{"formula": "β-Sn3N4", "xc": "PET-OMAD-S (machine-learned potential)", "volume [Å³ per atom]": 16.6}
{"formula": "MgZn2O3", "sg": "P3m1", "xc": "DFT (PBEsol)", "volume [Å³ per atom]": 11.8}
{"formula": "ordered Sn0.1Si0.4Ge0.5", "sg": "I-4", "xc": "r2SCAN meta-GGA", "volume [Å³ per atom]": 22.5}
{"formula": "LiBS2", "sg": "R3m", "xc": "AM05", "volume [Å³ per atom]": 15.1}
{"formula": "rocksalt LuS", "sg": "Fm-3m", "lab value": "volume = 19.12 Å³/atom (diffraction)", "xc": "r2SCAN meta-GGA", "volume [Å³ per atom]": 19.2}
{"formula": "NiCo3Si8", "sg": "Pm-3m", "case": "+0.8% strain applied along the [001] axis", "xc": "PET-MAD-S 1.6 (machine-learned potential)", "volume [Å³ per atom]": 12.6}
{"formula": "Li2TaNbO6", "sg": "C2/m", "xc": "PET-OMat-S (machine-learned potential)", "volume [Å³ per atom]": 12.8}
{"formula": "HfNiSi2", "sg": "Pmn21", "case": "+1% biaxial strain in the (001) plane", "xc": "DFT (PBEsol)", "volume [Å³ per atom]": 14.0}
{"formula": "RuHfPb2O6", "sg": "P4/mmm", "xc": "MACE-MPA-0 (machine-learned potential)", "volume [Å³ per atom]": 13.7}
{"formula": "AlGaInAs3", "sg": "P3m1", "xc": "PBE+D2", "volume [Å³ per atom]": 24.0}
{"formula": "ordered SrHf0.5Ti0.5O3", "sg": "P4/mmm", "xc": "PET-MAD-S 1.6+D3(BJ) (machine-learned potential)", "volume [Å³ per atom]": 12.8}
{"formula": "TaNaSO2", "sg": "P4/mmm", "xc": "DFT-LDA", "volume [Å³ per atom]": 14.9}
{"formula": "BaZnVO4", "sg": "I4mm", "case": "at 2.5 GPa", "xc": "PET-OMat-S (machine-learned potential)", "volume [Å³ per atom]": 14.7}
{"formula": "Li2SbNbO6", "sg": "R3", "xc": "PET-OMAD-S (machine-learned potential)", "volume [Å³ per atom]": 10.5}
{"formula": "NiPtCoFe", "sg": "Pmmm", "case": "-1.6% strain applied along the [001] axis", "xc": "PET-OMat-S (machine-learned potential)", "volume [Å³ per atom]": 12.3}
{"formula": "ordered InP0.5As0.5", "sg": "R3m", "case": "under biaxial strain of +2.4% in the (11-20) plane", "xc": "MACE-MPA-0 (machine-learned potential)", "volume [Å³ per atom]": 28.9}
{"formula": "rocksalt SnSb", "case": "under biaxial strain of +2% in the (001) plane", "lab value": "unstrained SnSb (Fm-3m): volume = 28.79 Å³/atom (diffraction)", "xc": "DFT (PBEsol)", "volume [Å³ per atom]": 29.0}
{"formula": "WMoS2Te2", "sg": "P3m1", "case": "at 4 GPa", "xc": "rev-vdW-DF2", "volume [Å³ per atom]": 20.0}
{"formula": "Ru3Mo", "sg": "Imm2", "xc": "DFT (PBEsol)", "volume [Å³ per atom]": 13.8}
{"formula": "PbZrBa2O6", "sg": "P4/mmm", "xc": "DFT (PBEsol)", "volume [Å³ per atom]": 15.1}
{"formula": "ordered Ge0.25Si0.75O2", "sg": "C2", "xc": "PET-OMAD-S (machine-learned potential)", "volume [Å³ per atom]": 14.7}
{"formula": "Ca2AlTaO6", "sg": "P4/mmm", "xc": "vdW-DF-cx", "volume [Å³ per atom]": 11.6}
{"formula": "orthorhombic tridymite (SiO2)", "sg": "C2221", "lab value": "volume = 15.08 Å³/atom (diffraction)", "xc": "DFT (PBEsol)", "volume [Å³ per atom]": 15.3}
{"formula": "HfI4", "sg": "P2/c", "lab value": "HfI4 (C2/c): volume = 40.23 Å³/atom (diffraction)", "xc": "rev-vdW-DF2", "volume [Å³ per atom]": 41.2}
{"formula": "ordered Sn0.375Ge0.375Si0.25", "sg": "P3m1", "xc": "SevenNet-0 (machine-learned potential)", "volume [Å³ per atom]": 27.3}
{"formula": "CoFe2", "sg": "Fmmm", "xc": "DFT (PBEsol)", "volume [Å³ per atom]": 11.0}
{"formula": "ordered HfSnS3.5Se0.5", "sg": "Cm", "case": "under biaxial strain of +2% in the (001) plane", "xc": "DFT (PBEsol)", "volume [Å³ per atom]": 23.8}
{"formula": "GeSi2N4", "sg": "Pm", "case": "at 1.5 GPa", "xc": "DFT (PBEsol)", "volume [Å³ per atom]": 11.0}
{"formula": "tausonite (TiSrO3)", "case": "-0.8% strain applied along the [110] axis", "lab value": "unstrained TiSrO3 (Pm-3m): volume = 11.91 Å³/atom (diffraction)", "xc": "DFT (PBEsol)", "volume [Å³ per atom]": 11.7}
{"formula": "ordered Ba0.5Sr0.5TiO3", "sg": "Pmm2", "case": "+2.4% strain applied along the [001] axis", "xc": "r2SCAN meta-GGA", "volume [Å³ per atom]": 12.7}
{"formula": "WNbSi4", "sg": "Amm2", "case": "under biaxial strain of -1.2% in the (010) plane", "xc": "PET-OMAD-S (machine-learned potential)", "volume [Å³ per atom]": 13.8}
{"formula": "3C-SiC", "case": "+2.4% strain applied along the [001] axis", "lab value": "unstrained SiC (F-43m): volume = 10.35 Å³/atom (diffraction)", "xc": "RPBE", "volume [Å³ per atom]": 10.8}